[hybrid DFT (HSE06)] Be2SiO4 (P-42m): calculated band gap = 8.01 eV [experiment: Be2SiO4 (R-3): band gap 8.5 eV (single crystal, 300 K, estimate from VUV reflection and luminescence excitation spectra)]
[GW (G0W0@r2SCAN)] theta-aluminum(III) oxide (C2/m): calculated band gap = 8.10 eV [experiment: band gap 7.4 eV (θ)]
[hybrid DFT (HSE06)] Mg11HgAs8 (C2): calculated band gap = 1.71 eV
[hybrid DFT (HSE06)] GdLu3O6 (Pm): calculated band gap = 5.34 eV